{"formula": "C6HBr2N3O6", "sg": "C2", "xc": "DFT-LDA", "remark": "doubtful: it includes the strain energy of another functional's geometry", "formation enthalpy [eV/atom]": -0.2}
{"formula": "MgCd3O4", "sg": "Pmmm", "case": "-1.5% biaxial strain in the (001) plane", "xc": "PET-OMat-S (machine-learned potential)", "energy difference ΔE with respect to the unstrained lattice [meV atom⁻¹]": 3.692, "mean in-plane stress σ∥ (positive = tensile) [GPa]": -3.143}
{"formula": "Sn6Ge5Si5", "sg": "P3m1", "xc": "GFN1-xTB (tight binding)", "second-order elastic constant C44 [GPa]": 20.72, "Poisson's ratio from the Hill-averaged bulk and shear moduli": 0.337, "empirical Vickers hardness estimate [GPa]": 3.411, "aggregate compressional wave velocity VP [km/s]": 4.383, "aggregate shear-wave velocity VS [km/s]": 2.172, "Debye temperature derived from elastic moduli [K]": 243.9}
{"formula": "CoPtNiSi3", "sg": "Pmm2", "case": "-2.4% uniaxial strain along [100]", "xc": "MVS", "DOS within ~0.2 eV of EF [states/eV per atom]": 0.528}
{"formula": "Hf2V6SiGe3", "sg": "C2", "xc": "DFT (PBEsol)", "V/N [Å³/atom]": 15}
{"formula": "Ba3Mn2O3S4", "sg": "P6_3", "case": "on the lattice of Ba3V2O3S4", "xc": "DFT (PBEsol)", "magnetization M [μ_B/atom]": 0.5}
{"formula": "AlInCr2O8", "sg": "P-3m1", "xc": "DFT (PBEsol)", "remark": "without LO-TO splitting", "top zone-centre optical mode [cm⁻¹]": 1018}
{"formula": "Pb4SSe2Te", "sg": "P4mm", "xc": "TPSSh", "remark": "doubtful", "calculated lowest direct bandgap [eV]": 0.735}
{"formula": "ScNbO4", "sg": "Cmmm", "case": "-1.6% uniaxial strain along [100]", "xc": "DFT (PBEsol)", "electron effective mass m* [m0]": 0.85}
{"formula": "In5GaAl2Sb8", "sg": "Cm", "case": "+2% biaxial strain in the (001) plane", "xc": "DFT (PBEsol)", "crystal density [g/cm^3]": 6.732, "average nearest-neighbor distance ⟨dNN⟩ [Å]": 2.878, "shortest Ga nearest-neighbour distance [Å]": 2.758, "maximum distance from Ga to its first-shell neighbors [Å]": 3.842, "strain perpendicular to the (001) plane [%]": -1.726}
{"formula": "SrPd4O8", "sg": "R-3m", "case": "-3% biaxial strain in the (0001) plane", "xc": "BEEF-vdW", "remark": "doubtful: the average over energy may be far from the value at the Fermi level itself, and can even change the other way", "DOS within ~0.4 eV of EF [states/eV per atom]": 0.886}
{"formula": "guanajuatite (Bi2Se3)", "case": "+1.5% shear strain between [010] and [001]", "lab value": "unstrained Bi2Se3 (phase not stated): band gap 0.3 eV (bulk, approximate)", "xc": "r²SCAN+D4", "calculated Eg [eV]": 1.3}
{"formula": "Pb2SeTe", "case": "sheet", "xc": "DFT (PBEsol)", "optical absorption of the free-standing film at λ = 589 nm [%]": 29.19, "optical absorption of the free-standing film at λ = 193 nm [%]": 6.087}
{"formula": "PdAuGa2", "sg": "P4/mmm", "xc": "SevenNet-l3i5 (machine-learned potential)", "remark": "doubtful: it relaxed to a cell whose proportions differ from the given one's by over 8%", "V/N [Å³/atom]": 16}
{"formula": "Ni2Ge3Si", "sg": "Aem2", "case": "at 6 GPa", "xc": "r2SCAN meta-GGA", "unit-cell edge length a [Å]": 5.588, "length of lattice vector b [Å]": 10.57, "lattice parameter c [Å]": 5.583, "crystal density [g/cm^3]": 7.318, "average nearest-neighbor distance ⟨dNN⟩ [Å]": 2.407, "shortest Ge nearest-neighbour distance [Å]": 2.406}
{"formula": "PbO2", "sg": "I4/m", "lab value": "PbO2 (P42/mnm): volume 13.88 Å³/atom (diffraction)", "xc": "DFT (PBEsol)", "V/N [Å³/atom]": 18}
{"formula": "AgCd2SbSe4", "sg": "Cm", "xc": "r2SCAN meta-GGA", "V/N [Å³/atom]": 29}
{"formula": "Mg2HgZnS4", "sg": "Cm", "case": "on the lattice of Cd2HgZnS4", "xc": "GLLB-SC", "calculated lowest direct bandgap [eV]": 2.441}
{"formula": "V3Co", "sg": "Pm-3n", "case": "+2% biaxial strain in the (110) plane", "xc": "r²SCAN+rVV10", "V/N [Å³/atom]": 12}
{"formula": "Cd3ZnS2Te2", "sg": "R3m", "xc": "Stillinger-Weber (force field)", "V/N [Å³/atom]": 28}
{"formula": "InGaAl2Sb4", "sg": "P222", "case": "+2.25% shear strain between [010] and [100]", "xc": "HSE06 hybrid DFT", "DOS within ~0.2 eV of EF [states/eV per atom]": 0.303}
{"formula": "Mo2Co3", "sg": "R-3m", "xc": "PET-OMat-S (machine-learned potential)", "lowest zone-center optical phonon frequency (negative if imaginary) [cm⁻¹]": 71.00}
{"formula": "LuFeGa5", "sg": "P4/mmm", "xc": "DFT (PBEsol)", "lowest zone-center optical phonon frequency (negative if imaginary) [cm⁻¹]": 92.56}
{"formula": "Sr2ScRuO6", "sg": "P-1", "xc": "SevenNet-0 (machine-learned potential)", "formation enthalpy [eV/atom]": -2.5}
{"formula": "GaAlBAs3", "sg": "Cm", "xc": "r2SCAN meta-GGA", "remark": "doubtful", "electron effective mass m* [m0]": 0.27}
{"formula": "LaY4Cd5", "sg": "P4/mmm", "xc": "HSE06 hybrid DFT", "calculated Eg [eV]": 0.0}
{"formula": "FeCu", "sg": "P4/mmm", "lab value": "FeCu (alloy, Fm-3m): formation enthalpy 25.99 kJ/mol (DSC heat of decomposition into Fe and Cu)", "xc": "DFT-LDA", "formation enthalpy [eV/atom]": 0.2}
{"formula": "BeAg2SnSe4", "sg": "I-42m", "case": "-1% biaxial strain in the (001) plane", "xc": "r2SCAN meta-GGA", "calculated Eg [eV]": 0.2}
{"formula": "Sb2CuCS2", "sg": "P3m1", "xc": "DFT (PBEsol)", "remark": "without LO-TO splitting", "top zone-centre optical mode [cm⁻¹]": 352}
{"formula": "Al8PAs5Sb2", "sg": "R3m", "case": "+1% biaxial strain in the (11-20) plane", "xc": "DFT (PBEsol)", "remark": "doubtful: the gap is so narrow that the bands may be inverted", "electron effective mass m* [m0]": 0.34}
{"formula": "Ga2Se2Te", "sg": "I41md", "lab value": "volume 28.26 Å³/atom (diffraction)", "xc": "MS2", "V/N [Å³/atom]": 29}
{"formula": "BaSrSc4O8", "sg": "P-31m", "xc": "r2SCAN meta-GGA", "calculated Eg [eV]": 4.7}